First-principles data

Crystal; Space group; Theory; Cell volume per atom [Å³/atom]; measured
In24Al7SbP32; #215; r2SCANh; 24.5; -
Hf3CAs; #63; r2SCAN; 16.5; -
Bi2TeS2; #160; r2SCANh; 29.9; -
ordered Hf0.5Zr0.5S3; #6; r2SCAN+D4; 20.9; -
NiAs-type NiBi; P63/mmc; r2SCAN; 19.2; -
YCo3Ga2; #191; r2SCAN; 14.8; volume = 15.18 Å³/atom (diffraction)
Ag2S; #63; r2SCAN+rVV10; 19.4; Ag2S (P21/c): volume = 17.97 Å³/atom (diffraction)
AgGaSeS; #9; HSE06; 23.4; -
ZnGaAlO4; #95; r2SCAN; 9.9; -
ZrSi53; #216; HSE06; 20.4; -
Pb2TiO4; Pnma; r2SCAN; 17.8; -
MnFeAl4; #65; r2SCAN; 13.7; -
Ga32Al15O69(BO3); #143; r2SCAN; 9.2; -
CaAl2O4; P21/c; r2SCAN; 12.5; volume = 12.76 Å³/atom (diffraction)
Sc8RuCu2; #12; r2SCAN; 20.2; -
In3Se4; #166; PBEsol; 24.9; -
Li6Zn3(BO3)4; P-1; r2SCAN; 9.9; volume = 10.04 Å³/atom (296 K, diffraction)
La2Co; #12; r2SCAN+rVV10; 27.7; -
Rb2Hf3Te6; #12; r2SCAN+rVV10; 34.1; -
Ca3N2; C2/m; r2SCAN; 17.1; -
Rh6SnSb; #225; r2SCAN; 15.1; -
1T-GeS2; P-3m1; rev-vdW-DF2; 19.9; GeS2 (I-42d): volume = 22.88 Å³/atom (diffraction)
SnSb2Te4; R-3m; r2SCAN+rVV10; 32.7; volume = 31.94 Å³/atom (diffraction)
PdIn24As7Se24; #1; r2SCAN+rVV10; 28.7; -
PbTi7O16; #1; r2SCANh; 11.1; -
half-Heusler TiPtGe; -; r2SCAN; 17.5; -
AgPbSbTe3; #156; r2SCANh; 30.7; -
Fe6Ge2Si; #189; r2SCAN; 12.2; -
SnIrSe; #14; r2SCAN; 20.4; -
Co8(PO4)4BrF3; #1; r2SCAN+U; 11.5; -
TbPt2Be2; #139; r2SCAN; 15.6; -
ordered Mg0.25Hg0.25Zn0.5S; #82; r2SCAN; 21.7; -